DFT results

Task: estimate the DFT-PBEsol result for TaW2Al (Immm, no. 71).
Answer: compression modulus 231 GPa

Q: What does PET-OMat-S (machine-learned potential) give for the (100) surface of MgCu2GeSe4 (I-42m, no. 121) (5.7 Å thin film)?
A: The surface energy σ is 0.34 J/m^2.

Q: What does DFT (r2SCAN) give for Ti4Ni2Al5 (P2/m, no. 10)?
A: The D_calc is 4.368 g/cc, the nearest-neighbor distance averaged over all atoms is 2.513 Å, the lattice parameter a is 6.782 Å, the cell parameter along the b axis is 2.985 Å, the length of lattice vector c is 8.357 Å and the angle β between the conventional lattice vectors a and c is 94.37 degrees.

Q: What does MS-PBEl give for the (001) surface of IrB2 (Pmmn) (8.0 Å film)?
A: The E_vac − EF is 4.22 eV.

Q: What does DFT (r2SCAN) give for LaY2Ag3 (P4/mmm)?
A: The computed Eg is 0.00 eV.

Q: What does MACE-MPA-0 (machine-learned potential) give for AgAlSiTe2Se2 (C2, no. 5)?
A: The Voigt–Reuss–Hill shear modulus is 15.89 GPa, the Hill-averaged Young's modulus is 40.91 GPa, the highest Γ-point phonon frequency of the simulation cell is 357.6 cm⁻¹, the mixing enthalpy with respect to I-4 AgAlSiTe4 and I-4 AgAlSiSe4 is 7.636 meV atom⁻¹, the νH is 0.287 and the polycrystalline longitudinal elastic wave velocity vl is 3.344 km/s.

Task: estimate the DFT (r2SCAN) result for a neutral Cd vacancy (site 1 of 3) in CdZnO2 (P3m1) (36-atom cell, from the pure elements).
Answer: formation enthalpy 5.11 eV

Q: What does Stillinger-Weber (force field) give for Cd4Hg6Se4Te5S (Pm)?
A: The V/N is 30.4 Å3/atom.

Task: estimate the r2SCAN+D3(BJ) result for CuInS2 (Pna21).
Answer: hole effective mass mh* harmonically averaged over directions 0.288 m₀
In experiments on CuInS2 (roquesite, I-42d), the hole mass is 1.3 m_e (Hall effect).

Task: estimate the hybrid DFT (HSE06) result for Ba2SrIn2As4 (C2/m) (remark: doubtful).
Answer: me* 0.25 m₀

Q: What does optB88-vdW give for F substituting for O (next to 2 Ti) in Pb2ZrTiO6 (Pmm2) (8.33% F)?
A: The total spin magnetic moment of the cell is 0.958 μ_B and the largest local magnetic moment (spin contribution) is 0.696 μ_B.

Task: estimate the SevenNet-0 (machine-learned potential) result for MnVCo4Sn6 (Immm, no. 71).
Answer: V/N 18.1 Å3/atom

Q: What does hybrid DFT (HSE06) give for the neutral point defect S_i in Pt4S5Te3 (Pm, no. 6) (24 atoms per supercell)?
A: The density of states within about 0.4 eV of the Fermi energy is 0.104 states/eV per atom.

Q: What does DFT (r2SCAN) give for HfTiW2O8 (Cm, no. 8)?
A: The V/N is 12.9 Å3/atom.

Task: estimate the DFT-PBEsol result for Hf substituting for Ta (site 2 of 2) in Ta3Ti2VC6 (P-1) (1 in 6).
Answer: substitution energy E_sub -0.35 eV

Q: What does vdW-DF2 give for the point defect Hg_Ag (site 2 of 2) in Sc3PdAg3O8 (C2/m, no. 12) (sublattice concentration 1/6) (remark: doubtful: it includes the strain energy of another functional's geometry)?
A: The substitution energy E_sub is 0.01 eV.

Task: estimate the HISS result for the (10-10) surface of MgPb2S2Se (P-3m1, no. 164) (14.0 Å thin film).
Answer: computed Eg 1.31 eV

Task: estimate the PET-OMat-S (machine-learned potential) result for IrAuSn4 (P4/mmm, no. 123).
Answer: Voigt–Reuss–Hill shear modulus 15.84 GPa, Hill-averaged Young's modulus 44.51 GPa, elastic stiffness constant C11 98.90 GPa, elastic stiffness constant C12 76.19 GPa, elastic stiffness constant C13 63.05 GPa and elastic stiffness constant C33 99.30 GPa

Q: What does DFT-PBEsol give for FeNi4Al3 (Cmmm) (remark: not the ground state)?
A: The Voigt–Reuss–Hill shear modulus is 61.24 GPa, the Hill-averaged Young's modulus is 164.8 GPa, the highest Γ-point phonon frequency of the simulation cell is 362.4 cm⁻¹, the νH is 0.345, the polycrystalline longitudinal elastic wave velocity vl is 6.226 km/s and the vt (polycrystal) is 3.025 km/s.

Q: What does DFT (r2SCAN) give for In substituting for Ge (next to 2 Ge, 2 Ta and 7 V) in Ta3V7Ge6 (P-62m) (1 in 12)?
A: The density of states within about 0.4 eV of the Fermi energy is 0.621 states/eV per atom.

Q: What does r2SCAN+rVV10 give for the (010) surface of Ba2BiNbO6 (C2/m, no. 12) (6.0 Å thin film)?
A: The computed Eg is 3.42 eV.
Experiment gives Ba2BiNbO6 (double perovskite, R-3) a band gap of 2.8 eV (film, 300 K, UV-vis-NIR absorption).

Task: estimate the HSEsol result for Ca2Pd3Pt3Al4 (Cmmm).
Answer: V/N 17.3 Å3/atom

Task: estimate the hybrid DFT (HSE06) result for VCo2NiSi5 (P3m1).
Answer: computed Eg 0.00 eV

Task: estimate the DFT (r2SCAN) result for Si7C5 (Pm).
Answer: lattice parameter a 5.218 Å, cell parameter along the b axis 2.951 Å and length of lattice vector c 9.157 Å